* rhombohedral Sb2Te3 (antimony(III) telluride) (R-3m), freestanding sheet, 1 layer: PBE+D3(BJ) cleaving energy 0.48 J/m2
* BaTeS2 (P-421m): PBEsol elastic stiffness constant C44 34.72 GPa, highest phonon frequency at q = 0 for the cell used in the calculation 290.4 cm-1, Hill-averaged Poisson ratio 0.198, polycrystalline longitudinal sound velocity 3.932 km s⁻¹, transverse acoustic velocity v_T in polycrystalline form 2.412 km s⁻¹, Debye temperature from elastic constants 269.3 K
* Nb3S3TeSe2, sheet: r²SCAN enthalpy of formation -1.00 eV per atom
* hexagonal InS (indium monosulfide) (P63/mmc), freestanding sheet, 2 layers: PBE calculated E_gap 1.51 eV; vs lab value: bulk InS (Pnnm): band gap 1.9 eV (single crystal, 300 K, optical measurements)
* quartz (silicon dioxide) (P3221): WC calculated min. direct gap 6.300 eV; vs lab value: SiO2 (P42/mnm): optical gap 8.75 eV (single crystal, 290 K, optical absorption threshold)
* 1T-HfS2 (P-3m1), sheet, 1 layer: SevenNet-l3i5+D3(BJ) (machine-learned potential) cleaving energy 0.38 J/m2
* trigonal SnSi5(11-20) (P3m1), 8.0 Å film, hydrogen-capped: r²SCAN surface energy γ relative to the bulk crystal and gas-phase H2 0.070 J/m2
* monoclinic Pd2Co3NiO6(100) (C2/m), 14.2 Å film: PBE mean NN distance 1.893 Å, z_max − z_min of the slab's atomic positions 12.88 Å, shortest interatomic distance 1.839 Å
* BaCu2As2, thin film exposing the (101) face, about 8 Å thick (on the ordered crystal's own axes), with P for the outermost As: PBEsol average DOS within approximately ±0.2 eV of the Fermi level 0.358 states/eV per atom
* NaKCl2 (P4/mmm): PBE calculated E_gap 4.85 eV
* tetragonal NiCuAl2 (P4/mmm): PW91 average DOS within approximately ±0.4 eV of the Fermi level 0.245 states/eV per atom
* tetragonal LaIrSi3(100) (I4mm), 8.5 Å film: PBEsol E_vac − E_F 4.11 eV
* B2 YIr(110), 19.1 Å film: r²SCAN mean NN distance 2.917 Å, z_max − z_min of the slab's atomic positions 17.05 Å, shortest interatomic distance 2.812 Å
* SnTiSe4, In_Sn in a sheet, 25% In: LDA average DOS within approximately ±0.4 eV of the Fermi level 0.352 states/eV per atom
* orthorhombic Sn3Se2Te (Immm), neutral V_Sn (site 2 of 2), 30-atom cell: HSE03 calculated occupied-unoccupied gap 0.000 eV
* tetragonal CuFeSe2 (copper iron selenide) (P-42m), neutral Fe_Cu (10-fold site), 32-atom cell, from the pure elements: r²SCAN (remark: doubtful: it includes the strain energy of another functional's geometry) defect formation enthalpy ΔH_f -0.18 eV
* PtNi4 (C2/m): PBEsol lattice parameter along the a axis 8.344 Å, cell length b 2.586 Å, lattice parameter c 6.163 Å, ρ 12.46 g/cm³, mean NN distance 2.455 Å, ∠(a, c) of the conventional cell 120.5 degrees
* trigonal In3PAs2(11-20) (P3m1), 6.4 Å film: PBEsol mean NN distance 2.578 Å, z_max − z_min of the slab's atomic positions 4.837 Å, shortest interatomic distance 2.513 Å
* monoclinic ZnCdSn4O6 (Cm): PBE V/N 18.1 A^3/atom
* tetragonal Cs2Pb2IBr5 (I4/mmm): PBE enthalpy of formation -1.35 eV per atom
* melilite-type La2Si3N4O3(100), 7.8 Å film: vdW-DF-cx E_vac − E_VBM 3.77 eV
* orthorhombic GeWO5 (Pmc21): SevenNet-0 (machine-learned potential) V/N 14.9 A^3/atom
* Mg7ZnO8 (Cmmm), neutral Mg vacancy (site 3 of 4), 64-atom cell: r²SCAN total spin magnetic moment of the cell 2 μB, highest spin magnetic moment among all atomic sites 0.220 μB
* rhombohedral PbGeCSi (R3m): SCAN average DOS within approximately ±0.2 eV of the Fermi level 0.057 states/eV per atom